{"formula": "W3MoSe2Te6", "sg": "P3m1", "case": "-1.2% uniaxial strain along [1-100]", "xc": "r2SCAN+rVV10", "unit-cell parameter a [angstrom]": 3.445, "unit-cell edge length c [angstrom]": 28.00, "crystal density [g/cc]": 9.003, "average nearest-neighbor distance [angstrom]": 2.667, "d_min(W–first shell) [angstrom]": 2.559, "longest W–neighbour distance in the first coordination sphere [angstrom]": 2.712}
{"formula": "zinc-blende CdSe", "case": "-1.5% strain applied along the [111] axis", "xc": "SevenNet-0 (machine-learned potential)", "strain-induced change in total energy [meV per atom]": 0.988, "longitudinal stress in uniaxial tension (+) or compression (−) [GPa]": -0.697}
{"formula": "MgCdSSe", "sg": "R3m, #160", "case": "(0001) in-plane biaxial strain of -2.25%, no out-of-plane cell relaxation", "xc": "GGA-PBEsol", "strain-induced change in total energy [meV per atom]": 11.03, "average of the two in-plane principal stresses (tension taken as positive) [GPa]": -3.062}
{"formula": "lithium niobite (LiNbO2)", "case": "under biaxial strain of +2.4% in the (11-20) plane", "xc": "GGA-PBEsol", "volume per atom [Å3/atom]": 9.8, "measured": "unstrained LiNbO2 (P63/mmc): volume 9.66 Å³/atom (diffraction)"}